Computed values

Within PBE+D3, SbAlP2 (R3m) is found to have an enthalpy of formation of -0.08 eV/atom.
pyrochlore AgTaO3 (Fd-3m) was studied in SevenNet-0+D3(BJ) (machine-learned potential), where its atomic volume equals 14.2 Å³/atom. In the lab, AgTaO3 (R3c) shows a volume of 12.10 Å³/atom (diffraction).
Within GGA-PBEsol, magnesium sulfide (P63mc, No. 186) (under biaxial strain of -0.75% in the (11-20) plane) is found to have a lowest Γ-point phonon frequency excluding acoustic modes (imaginary reported as negative) of 58.69 1/cm, an average electronic part of the relative permittivity of 4.147 and an orientationally averaged refractive index in the long-wavelength limit of 2.036. When unstrained MgS (Fm-3m) is measured, the refractive index is 2.271 (at 589 nm, 298 K). When unstrained MgS (rock-salt, Fm-3m) is measured, the electronic permittivity is 5.11.
Within PET-OMat-S (machine-learned potential), Ni3Co3FeMn (P4mm, No. 99) (+2% uniaxial deformation along [110], cell otherwise fixed) is found to have a strain energy E_s of 3.970 meV per atom and an axial stress under uniaxial loading (tensile positive) of 5.530 GPa.